DFT results

According to DFT-r2SCAN, R-Nb₂O₅ ([010] axis strained uniaxially by +2%) has a volume per atom of 14 Å^3/atom. In experiments on unstrained Nb2O5 (C2/m), the volume is 14.64 Å³/atom (diffraction).

At the optB88-vdW level, SrAgIn₂ (R3m, No. 160) shows a volume per atom of 29 Å^3/atom.

According to SCAN+rVV10, ZrW₂S₅Se (Cm, No. 8) (at 1.5 gigapascals) has a volume per atom of 20 Å^3/atom.

According to DFT-PBEsol, La2NiSn (R3m) has a volume per atom of 24 Å^3/atom.

At the DFT-HSE06 level, Y₂AgSn (Amm2, No. 38) shows a volume per atom of 27 Å^3/atom.

According to PET-OMAD-S (machine-learned potential), Pb₂Sn₂TeS₂Se (Cm, No. 8) has a volume per atom of 27 Å^3/atom.

According to DFT-r2SCAN, InGaZnO₄ (R3m, No. 160) ((112̄0) in-plane biaxial strain of -3%) has a volume per atom of 11 Å^3/atom.

According to DFT-PBEsol, WAl₃ (P4/mmm, No. 123) has a volume per atom of 16 Å^3/atom.

At the DFT-HSE06 level, TaNb₃Co₄Si₄ (P4̄3m, No. 215) shows a volume per atom of 14 Å^3/atom.

According to DFT-PBEsol, Pd₃In (Pm3̄m, No. 221) ([110] axis strained uniaxially by +0.8%) has a volume per atom of 16 Å^3/atom.

At the N12 level, In₅AlAs₆ (P3m1, No. 156) shows a volume per atom of 27 Å^3/atom.

According to HISS, Nb₃CrC₄ (Pm3̄m, No. 221) has a volume per atom of 11 Å^3/atom.

According to DFT-HSE06, KIrSe2 (P-3m1) has a volume per atom of 23 Å^3/atom.

According to optB86b-vdW, hcp Cd (at 3 gigapascals) has a volume per atom of 21 Å^3/atom. In experiments on Cd (P63/mmc) at ambient pressure, the volume is 21.59 Å³/atom (diffraction).

According to SevenNet-l3i5 (machine-learned potential), K4BeAs2 (R-3m) has a volume per atom of 36 Å^3/atom. Measurements on it find a volume of 34.33 Å³/atom (diffraction).

According to PET-OMat-S (machine-learned potential), Fe₂CoNiPd₄P₄ (I4̄2m, No. 121) has a volume per atom of 13 Å^3/atom.

At the DFT-PBEsol level, CoCN₂ (P6₃/mmc, No. 194) shows a volume per atom of 9 Å^3/atom.

At the PET-MAD-S 1.6+D3(BJ) (machine-learned potential) level, FrAu₃SeS (Cm, No. 8) (remark: doubtful: it relaxed to a cell whose proportions differ from the given one's by over 8%) shows a volume per atom of 30 Å^3/atom.

At the DFT-r2SCAN level, Ruddlesden-Popper Sr2TiO4 (I4/mmm) (+1% biaxial strain in the (110) plane) shows a volume per atom of 14 Å^3/atom. Measurements on unstrained Sr2TiO4 (I4/mmm) find a volume of 13.58 Å³/atom (diffraction).

At the DFT-PBEsol level, BaLa2O4 (Cmcm) shows a volume per atom of 18 Å^3/atom.

According to PET-OMAD-S (machine-learned potential), GaInAsSb (Pmm2, No. 25) has a volume per atom of 28 Å^3/atom.

At the DFT-PBEsol level, InSi₂ (R3̄m, No. 166) shows a volume per atom of 21 Å^3/atom.

According to vdW-DF-cx, SiGe (Pmma, No. 51) has a volume per atom of 22 Å^3/atom.

According to DFT-r2SCAN, InGaPSb (R3m, No. 160) has a volume per atom of 27 Å^3/atom.

At the HISS level, NiAuCd₂ (R3m, No. 160) shows a volume per atom of 17 Å^3/atom.

At the GFN1-xTB (tight binding) level, Si2GeSn (P3m1) (-1% biaxial strain in the (10-10) plane) shows a volume per atom of 24 Å^3/atom.

At the r²SCAN+D3(BJ) level, NbMo₃Se₈ (P6̄m2, No. 187) shows a volume per atom of 21 Å^3/atom.

At the r²SCAN+D3(BJ)-ATM+SOC level, Ag₂HgSiS₄ (I4̄2m, No. 121) shows a volume per atom of 22 Å^3/atom.

According to DFT-HSE06, KLiBe₂P₂ (C2/m, No. 12) has a volume per atom of 17 Å^3/atom.

At the r²SCAN+SOC level, SrCu₄P₂ (R3̄m, No. 166) shows a volume per atom of 16 Å^3/atom.

According to rVV10, monoclinic NO₂ (P2₁/c, No. 14) (at 2 gigapascals) has a volume per atom of 11 Å^3/atom. Experimentally, NO2 (P21/c) at ambient pressure has a volume of 13.54 Å³/atom (228 K, diffraction).

According to SevenNet-0 (machine-learned potential), AgSnGaF₆ (P312, No. 149) has a volume per atom of 16 Å^3/atom.